## BaO₄Sn₃ (space group P6̄2c)
HSE results
calculated lowest direct bandgap: 2.56 eV
calculated SOC-corrected band gap: 2.56 eV

## O₈Si₃Sr₂ (space group P2₁)
HSE results
calculated lowest direct bandgap: 6.21 eV
calculated SOC-corrected band gap: 6.21 eV
crystallographic density D_x: 3.41 g/cm³
energy relative to the most stable decomposition products: 24 meV per atom

## O₄RhTa (space group Cmm2)
HSE results
calculated lowest direct bandgap: 1.80 eV
calculated SOC-corrected band gap: 1.80 eV

## Os2GeSi2 (space group Pbcn)
GGA-PBEsol results
calculated lowest direct bandgap: 1.01 eV

## ordered Mg₀.₂₅Cd₀.₇₅S (space group Pmn2₁)
HSE results
calculated lowest direct bandgap: 2.79 eV
calculated SOC-corrected band gap: 2.77 eV

## Cl₆Mg₂Ru (space group C2/m)
HSE results
calculated lowest direct bandgap: 3.68 eV
calculated SOC-corrected band gap: 3.64 eV

## Cs₂Pd₃Te₄ (space group Fmmm)
r2SCAN+rVV10 results
calculated lowest direct bandgap: 0.89 eV

## LaZnAsO (space group R-3m)
HSE results
calculated lowest direct bandgap: 1.69 eV
crystallographic density D_x: 6.28 g/cm³
measured: LaZnAsO (tetragonal ZrCuSiAs-type, P4/nmm): band gap 1.5 eV (quoted from earlier work)

## Cu3AsS4 (space group I-42m)
HSE results
calculated lowest direct bandgap: 0.87 eV
calculated SOC-corrected band gap: 0.72 eV
measured: band gap 1.2 eV

## CaF₆Sn (space group P2₁/c)
HSE results
calculated lowest direct bandgap: 7.90 eV

## CdZnPBr (space group I212121)
HSE results
calculated lowest direct bandgap: 2.29 eV

## AlNaSe₂ (space group C2/c)
HSE results
calculated lowest direct bandgap: 3.42 eV
calculated SOC-corrected band gap: 3.41 eV

## Ni3Rh2O6 (space group C2/m)
r2SCAN+U results
calculated lowest direct bandgap: 1.51 eV

## Bi₂InS₁₂ScY₄ (space group C2/c)
HSE results
calculated lowest direct bandgap: 2.02 eV
crystallographic density D_x: 4.34 g/cm³

## KAlSi2S6 (space group I4/mcm)
HSE results
calculated lowest direct bandgap: 4.40 eV

## Al7Sb2Te8 (space group P1)
HSE results
calculated lowest direct bandgap: 2.47 eV
calculated SOC-corrected band gap: 2.33 eV

## KNaSn2O3 (space group P213)
HSE results
calculated lowest direct bandgap: 1.46 eV
calculated SOC-corrected band gap: 1.33 eV

## Hf5Pt2Cu3In3Sn2 (space group R3m)
HSE results
calculated lowest direct bandgap: 0.71 eV
calculated SOC-corrected band gap: 0.08 eV

## ScGeH₃CO₃ (space group R3̄)
HSE results
calculated lowest direct bandgap: 6.00 eV

## Pb3SnTe4 (space group P4/mmm)
HSE results
calculated lowest direct bandgap: 0.65 eV
calculated SOC-corrected band gap: 0.00 eV

## Zr(TeO3)2 (space group P21)
HSE results
calculated lowest direct bandgap: 5.27 eV

## Cu2CdSiTe4 (space group I-4)
HSE results
calculated lowest direct bandgap: 1.40 eV
calculated SOC-corrected band gap: 1.15 eV
crystallographic density D_x: 5.68 g/cm³
energy relative to the most stable decomposition products: 17 meV per atom
measured: Cu2CdSiTe4 (stannite, I-42m): density 5.86 g/cm³ (300 K, X-ray)

## ordered Mg₀.₂₅Cd₀.₅Zn₀.₂₅O (space group Imma)
HSE results
calculated lowest direct bandgap: 1.94 eV
calculated SOC-corrected band gap: 1.93 eV
crystallographic density D_x: 6.98 g/cm³
energy relative to the most stable decomposition products: 85 meV per atom

## BaC₃Sr (space group P2₁/m)
HSE results
calculated lowest direct bandgap: 0.79 eV
calculated SOC-corrected band gap: 0.79 eV

## Hf₃MoO₂₄P₆W (space group R3)
r2SCANh results
calculated lowest direct bandgap: 2.92 eV
calculated SOC-corrected band gap: 2.84 eV
crystallographic density D_x: 4.79 g/cm³
energy relative to the most stable decomposition products: 76 meV per atom

## chalcopyrite InLiTe₂
HSE results
calculated lowest direct bandgap: 2.32 eV
measured: band gap 1.46 eV (chalcopyrite)

## OsPTe (space group P2₁/c)
HSE results
calculated lowest direct bandgap: 2.37 eV
calculated SOC-corrected band gap: 1.86 eV

## GaInO₅Ti (space group Pnma)
HSE results
calculated lowest direct bandgap: 4.11 eV

## MgGaCrO4 (space group Imma)
HSE results
calculated lowest direct bandgap: 4.94 eV

## Sr3W2O9 (space group C2/c)
HSE results
calculated lowest direct bandgap: 4.32 eV

## CoCrO₃ (space group R3̄)
r2SCAN+U results
calculated lowest direct bandgap: 2.42 eV

## AgCl₃Mg (space group R3̄)
HSE results
calculated lowest direct bandgap: 4.73 eV